First-principles data

| formula | symmetry | system | lab value | functional | remark | result |
|---|---|---|---|---|---|---|
| In<sub>7</sub>NP<sub>3</sub>As<sub>3</sub> | Imm2 | +1.5% biaxial strain in the (001) plane | - | GFN1-xTB (tight binding) | - | atomic volume 25.7 Å3/atom |
| Ti2VCN2 | P-3m1 | +1.6% uniaxial strain along [0001] | - | DFT-r2SCAN | doubtful | D(E) averaged from about 0.2 eV below to about 0.2 eV above E<sub>F</sub> 0.475 states/eV per atom |
| MgCd<sub>2</sub>ZnS<sub>4</sub> | P3m1 | - | - | DFT-PBEsol | without LO-TO splitting | maximum zone-center phonon frequency (no LO-TO splitting) 370 cm^-1 |
| ordered Zn<sub>0.5</sub>Hg<sub>0.5</sub>I<sub>2</sub> | P-4m2 | -0.8% uniaxial strain along [100] | - | PBE+D3(BJ) | - | minimum optical phonon frequency ω<sub>min</sub> at the Γ point (imaginary modes negative) 14.04 cm^-1; direction-averaged optical dielectric constant 5.373 |
| In<sub>2</sub>GaP<sub>3</sub> | Imm2 | - | - | DFT-PBEsol | - | electron effective mass m* 0.07 m_e |
| YGaN<sub>2</sub> | I4<sub>1</sub>/amd | on the lattice of YAlN2 | - | DFT-PBEsol | - | calculated VBM–CBM gap 1.52 eV |
| Fe2BSb | P21 | +0.75% biaxial strain in the (001) plane | - | DFT-PBE | - | distance from iron to the furthest atom in its first coordination sphere 2.190 angstrom; lattice strain perpendicular to the (001) planes -0.792 % |
| La<sub>2</sub>MnVO<sub>6</sub> | P4/mmm | - | - | MACE-MPA-0 (machine-learned potential) | - | atomic volume 12.4 Å3/atom |
| ordered HgS<sub>0.5</sub>Se<sub>0.5</sub> | R-3m | - | - | MACE-MPA-0 (machine-learned potential) | - | bulk modulus B<sub>0</sub> 60 GPa |
| B<sub>2</sub>AsSb | R3m | - | - | DFT-PBE | - | ΔH<sub>f</sub> 0.25 eV atom⁻¹ |
| HfZrSe<sub>2</sub>Te<sub>2</sub> | - | ultrathin sheet | - | DFT-r2SCAN | - | conduction band minimum below the vacuum level 4.87 eV |
| cubic perovskite AlBiO<sub>3</sub> | Pm-3m | - | - | DFT-PBE | - | atomic volume 10.9 Å3/atom |
| In<sub>2</sub>AlAs<sub>2</sub>Sb | Imm2 | -2% uniaxial strain along [001] | - | DFT-PBEsol | - | unit-cell edge length a 4.336 angstrom; b-axis lattice constant 4.364 angstrom; c lattice constant 17.93 angstrom; volumetric mass density 5.172 g/cm^3; mean nearest-neighbour distance 2.596 angstrom; minimum first-shell distance around Sb 2.645 angstrom |
| nickel(II) oxide | - | ultrathin sheet | - | DFT-PBEsol | doubtful | total magnetic moment per atom 0.57 μB/atom |
| zinc germanium arsenide | R3m | - | - | DFT-PBEsol | - | D(E) averaged from about 0.2 eV below to about 0.2 eV above E<sub>F</sub> 0.160 states/eV per atom; mean carrier speed at the Fermi energy 4.880 10⁵ m/s |
| TlSbSTe | Pmm2 | - | - | rVV10 | - | ΔH<sub>f</sub> -0.16 eV atom⁻¹ |
| cadmium sulphide | P6<sub>3</sub>mc | - | CdS (F-43m): volume 24.81 Å³/atom (diffraction) | Stillinger-Weber (force field) | - | atomic volume 24.8 Å3/atom |
| copper(I) tetrathiomolybdate | - | ultrathin sheet | - | DFT-PBEsol | - | valence band maximum below the vacuum level 5.72 eV |
| InB<sub>5</sub>P<sub>6</sub> | Cm | - | - | DFT-PBE | - | ΔH<sub>f</sub> -0.13 eV atom⁻¹ |
| spinel MgSc2Se4 | Fd-3m | - | - | DFT-r2SCAN | - | electron effective mass m* 0.48 m_e |
| BaLiAgGeSe<sub>4</sub> | I-4 | +2% uniaxial strain along [001] | - | DFT-r2SCAN | without LO-TO splitting | maximum zone-center phonon frequency (no LO-TO splitting) 315 cm^-1 |
| alpha-tantalum hemicarbide | P-3m1 | - | volume 13.77 Å³/atom (293 K, diffraction) | DFT-PBEsol | - | atomic volume 13.6 Å3/atom |
| AgCuSn<sub>2</sub> | P-3m1 | - | - | DFT-PBE | - | D(E) averaged from about 0.2 eV below to about 0.2 eV above E<sub>F</sub> 0.345 states/eV per atom; mean carrier speed at the Fermi energy 10.57 10⁵ m/s |
| tetragonal zirconium oxysulfide | - | +1.5% biaxial strain in the (001) plane, other dimensions held | - | DFT-PBEsol | - | hole effective mass m<sub>h</sub>* harmonically averaged over directions 0.469 m_e |